Simulation summary

[revPBE+D3] rutile RuO₂ (remark: the same as without the splitting, since it is a metal in revPBE+D3): highest phonon at Γ with LO-TO splitting = 700 cm⁻¹
[PBEsol+DMFT at 600 K, paramagnetic] Ti₃O₇H₂ (C2/m, No. 12), on the r2SCAN+rVV10 structure: calculated band gap = 4.10 eV [measured: Ti3O7H2 (layered trititanate, C2/m): band gap 3.65 eV (nanostructure, UV-vis diffuse reflectance)]